Compound & Space group & Case & Functional & Remark & Result & experiment \\
\hline
AsPdPtSb & P3m1, #156 & - & PET-OMAD-S (machine-learned potential) & - & frequency of the lowest Γ-point optical mode (negative values denote imaginary frequencies) 67.02 cm⁻¹ & - \\
ZnSnAs2 & R3m & - & GGA-PBEsol & - & average volume per atom 25 Å3/atom & ZnSnAs2 (I-42d): volume = 25.04 Å³/atom (diffraction) \\
FeO2Pb & P4/mmm, #123 & - & MACE-MPA-0 (machine-learned potential) & doubtful: it relaxed to a cell whose proportions differ from the given one's by over 8% & frequency of the lowest Γ-point optical mode (negative values denote imaginary frequencies) -127.0 cm⁻¹ & - \\
AlMgNaO3 & C2/c, #15 & - & r2SCAN meta-GGA & - & average volume per atom 11 Å3/atom & - \\
ST12 germanium & - & - & GFN1-xTB (tight binding) & - & bulk modulus B 59 GPa & bulk modulus = 76 GPa (Ge-III, st12, pressure derivative fixed at 5, compression) \\
iron distannide & I4/mcm, #140 & (001)-layered antiferromagnetic order & GGA-PBEsol & - & a-axis lattice constant 6.295 Å; c-axis lattice parameter 5.381 Å; density 9.134 g cm⁻³; mean NN distance 2.700 Å & FeSn2 (CuAl2 type (C16), I4/mcm): a = 6.52, c = 5.31 Å \\
nickel monoaluminide & R-3m, #166 & - & GGA-PBE & - & near-Fermi-level density of states (DOS, window half-width ≈ 0.2 eV) 0.407 states/eV per atom; mean carrier speed at the Fermi energy 6.291 10⁵ m/s; ΔE (vs. Amm2 phase) 47.60 meV/atom & - \\
Na2OSe & P-6m2, #187 & 2.5 GPa & GGA-PBE & - & a-axis lattice constant 4.205 Å; c-axis lattice parameter 9.528 Å; density 3.208 g cm⁻³; mean NN distance 2.347 Å; shortest bond length from Se to its first coordination sphere 2.483 Å; longest Se–neighbour distance in the first coordination sphere 2.860 Å & - \\
ordered Mg0.5Cd0.5SnP2 & I-4, #82 & ε_biax = +2% in the (001) plane & GGA-PBEsol & - & directional harmonic mean hole mass ⟨1/mh*⟩⁻¹ 0.173 m0; strain energy Es 4.392 meV/atom; average in-plane stress (tensile positive) 1.418 GPa & - \\
ordered GaAs0.875P0.125 & P3m1, #156 & - & GFN1-xTB (tight binding) & - & frequency of the lowest Γ-point optical mode (negative values denote imaginary frequencies) 26.25 cm⁻¹ & - \\
ordered Mg0.2Zn0.8O & P3m1, #156 & ordered, space group P3m1, 10% unlike pairs & HSE06@PBE & - & computed direct gap Eg,dir 2.737 eV & Mg0.2Zn0.8O (alloy, Fm-3m): smallest direct gap = 4.73 eV (film, abstract says band gap) \\
SnGeO4 & Cmmm & -3% uniaxial strain along [001] & WC & - & computed bandgap 1.2 eV & - \\